crystal; symmetry; system; expt.; method; remark; result
monoclinic TaNbMo4P6; Cm; -4.5% biaxial strain in the (100) plane, other dimensions held; -; r²SCAN; doubtful: the average over energy may be far from the value at the Fermi level itself, and can even change the other way; density of states N(E) averaged over approximately E_F ± 0.4 eV 0.381 states/eV per atom
monoclinic HfMn3Fe3Ge6; P2; -; -; PBEsol; -; "unit-cell edge length a 4.967 angstrom; lattice parameter b 7.979 angstrom; cell parameter along the c axis 4.985 angstrom; calculated density 9.143 g/cm^3; average distance from each atom to its closest neighbor 2.487 angstrom; β (conventional cell) 119.5 °"
rhombohedral Hf2Zr5N7; R-3m; -1.5% biaxial strain in the (0001) plane; -; PBE; -; "unit-cell edge length a 3.190 angstrom; cell parameter along the c axis 56.22 angstrom; calculated density 9.162 g/cm^3; average distance from each atom to its closest neighbor 2.266 angstrom; smallest first-neighbour distance of zirconium 2.278 angstrom; first-shell Zr bond distance (max.) 2.309 angstrom"
rhombohedral GaGeInO4; R3m; -; -; PBEsol; -; average volume per atom 13.0 A^3/atom
trigonal LiAgSn2; P-3m1; -; -; PW91; -; "density of states N(E) averaged over approximately E_F ± 0.2 eV 0.387 states/eV per atom; average electron speed at the Fermi level 9.295 10⁵ m/s"
In4Se3S; P-6m2; -; -; PET-OMAD-S+D3(BJ) (machine-learned potential); -; "shear modulus (VRH average) 17.49 GPa; Young's modulus E in the Hill approximation 45.20 GPa; highest zone-center phonon frequency of the computed cell 271.1 cm⁻¹; ΔE relative to the P3m1 configuration 0.198 meV/atom; Poisson's ratio (Hill) 0.292"
tetragonal Fe3Ni2; P4/mmm; +2% biaxial strain in the (001) plane; -; EAM (force field); doubtful: it relaxed to a cell whose proportions differ from the given one's by over 8%; "energy relative to the unstrained structure 2.055 meV/atom; average in-plane stress (tensile positive) 1.482 GPa"
tetragonal ZrGeO4 (zirconium germanate); P-4m2; -; -; PBE; doubtful; directional harmonic mean hole mass ⟨1/m_h*⟩⁻¹ 1.628 mₑ
hexagonal TeMoN2Br2; P-6m2; -; -; LAK; doubtful: it includes the strain energy of another functional's geometry; formation enthalpy 0.26 eV atom⁻¹
cubic CoTa2; Fm-3m; -; CoTa2 (C16, I4/mcm): band gap = 0 eV (a metal, no gap); SCAN; -; calculated band gap 0.00 eV
Co3NiSi4; R3; +1% biaxial strain in the (11-20) plane; -; PBEsol; -; "density of states N(E) averaged over approximately E_F ± 0.2 eV 0.396 states/eV per atom; energy relative to the unstrained structure 2.691 meV/atom; average in-plane stress (tensile positive) 4.109 GPa"
VCr2O3F3; Pmn21; -; -; PBE+U; -; "unit-cell edge length a 9.282 angstrom; lattice parameter b 4.690 angstrom; cell parameter along the c axis 4.690 angstrom"
Hg2SeTe; P3m1; +1.2% uniaxial strain along [11-20]; -; PET-OMAD-S (machine-learned potential); -; average volume per atom 31.8 A^3/atom
rhombohedral ScZnAlO4; R3m; -; -; PBE; -; m_e* 0.41 mₑ
gray selenium (Se); -; +2% biaxial strain in the (0001) plane, other dimensions held; unstrained Se (trigonal, P3121): static permittivity = 8.5; PBE+D3(BJ); doubtful; total (electronic + ionic) dielectric constant 21.5
tetragonal GeSi3; P-4m2; -; Si0.75Ge0.25 (diamond-type random alloy, Fd-3m): highest zone-centre phonon = 502 cm⁻¹ (film, 300 K, Raman scattering); GFN1-xTB (tight binding); without LO-TO splitting; highest-frequency Γ mode without LO–TO splitting 436 cm⁻¹
monoclinic In4Te2SeS; Cm; -; -; PBE+D3(BJ); -; calculated minimum direct band gap 0.338 eV
α-cristobalite SiO2; P41212; -; SiO2 (amorphous, fused silica): band gap = 8.9 eV; HSE06@PBE; -; calculated band gap 7.33 eV
rhombohedral Li2BiNbO6; R3; -; -; revTPSS; -; calculated band gap 1.65 eV
orthorhombic Nb2ZrMoO8; Pmm2; -; -; PET-OMat-S (machine-learned potential); -; "shear modulus (VRH average) 111.1 GPa; Young's modulus E in the Hill approximation 276.9 GPa; Poisson's ratio (Hill) 0.246; longitudinal sound velocity v_l (polycrystalline) 7.184 km/s; transverse acoustic velocity v_T in polycrystalline form 4.167 km/s; Θ_D (elastic) 622.1 K"
orthorhombic W2SSe3; Pmm2; -; -; r2SCAN+rVV10; -; calculated band gap 1.03 eV
TaTi3Si4; Pmmm; -; -; PET-MAD-S 1.6 (machine-learned potential); -; average volume per atom 14.8 A^3/atom
stannite Cu2CdSnSe4; I-42m; -; melting point = 795 °C (incongruent); PBEsol; -; melting temperature T_m 743.6 K
monoclinic Sb2Ga2PAs3; Cm; -; -; SevenNet-0 (machine-learned potential); -; "shear modulus (VRH average) 11.02 GPa; Young's modulus E in the Hill approximation 30.63 GPa; Poisson's ratio (Hill) 0.390; longitudinal sound velocity v_l (polycrystalline) 3.425 km/s; transverse acoustic velocity v_T in polycrystalline form 1.453 km/s; Θ_D (elastic) 166.3 K"
trigonal Cs3SbAsBr9; P3m1; -; -; PBE+D3(BJ); -; m_e* 0.35 mₑ
HfSnS3Se; Cm; -1% biaxial strain in the (001) plane; -; rev-vdW-DF2; -; average volume per atom 23.2 A^3/atom
Co5NiSi3; Amm2; on the lattice of Pt5NiSi3; -; PBEsol; -; calculated band gap 0.00 eV
rutile TiO2; P42/mnm; -0.5% biaxial strain in the (001) plane; unstrained TiO2 (P42/mnm): volume = 10.41 Å³/atom (diffraction); PBEsol; -; average volume per atom 10.3 A^3/atom
rutile nickel difluoride; P42/mnm; +3% biaxial strain in the (001) plane; unstrained NiF2 (P42/mnm): volume = 11.11 Å³/atom (diffraction); PBEsol; doubtful; average volume per atom 10.9 A^3/atom
SbNbCl8; C2/m; -; -; PBE+D3(BJ); -; average volume per atom 26.7 A^3/atom
NaLiC2; Imm2; +1% biaxial strain in the (010) plane; -; PET-OMAD-S (machine-learned potential); -; softest optical mode frequency at q = 0 (negative if unstable) 150.0 cm⁻¹
β-Si3N4; P63/m; -1% uniaxial strain along [0001]; "unstrained Si3N4 (P63/m): density = 3.2 g/cm³ (ceramic, hot-pressed, >95% Si3N4); unstrained Si3N4 (β, P63/m): a = 7.608, c = 2.91 Å"; PBEsol; -; "unit-cell edge length a 7.641 angstrom; cell parameter along the c axis 2.882 angstrom; calculated density 3.197 g/cm^3; average distance from each atom to its closest neighbor 1.733 angstrom; smallest first-neighbour distance of nitrogen 1.733 angstrom; first-shell N bond distance (max.) 1.740 angstrom"